When La₂YLuO₆ in Pm (uniaxial [010] strain of -2.4%) is calculated with DFT-PBE, the unit-cell parameter a is 6.030 Å, the b lattice parameter is 3.765 Å, the c-axis lattice parameter is 6.599 Å, the theoretical density is 7.068 g cm⁻³, the ⟨dNN⟩ is 2.295 Å and the shortest Y–X distance (X in the first shell) is 2.219 Å. When MoAg in Cmmm ((001) biaxial strain, ε = -0.8%) is calculated with DFT-PBEsol, the longest Ag bond length in the first coordination shell is 2.933 Å and the strain component in the direction normal to (001) is 0.816 %. We ran r2SCAN+rVV10 on Sr₃HfTi₂O₉ in P4/mmm (uniaxial [001] strain of +2.4%) and found that its average electron effective mass is 0.67 mₑ. We ran LAK on HfZrSi₄ in Pmma and found that its density of states within about 0.4 eV of the Fermi energy is 0.221 states/eV per atom. We ran DFT-PBEsol on RuCo₂NiSi₈ in Cm (strained +6.75% in shear between [001] and [010]) (remark: doubtful) and found that its strain-induced change in total energy is 11.79 meV per atom. We ran vdW-DF-cx on Rb₂Ni₃S₄ in Fmmm (uniaxial [010] strain of -2.25%, laterally clamped) and found that its strain-induced change in total energy is 2.927 meV per atom and its σ_uniaxial (tensile > 0) is -2.093 GPa. When ZrNbO4 in P21 is calculated with r2SCAN+rVV10 (remark: doubtful), the density of states within about 0.4 eV of the Fermi energy is 0.393 states/eV per atom. When bct Sn in I4/mmm is calculated with GFN1-xTB (tight binding) (remark: doubtful: it relaxed to a cell whose proportions differ from the given one's by over 8%), the mean atomic volume is 19.8 Å³ per atom. In the lab, it shows a volume of 29.51 Å³/atom (diffraction).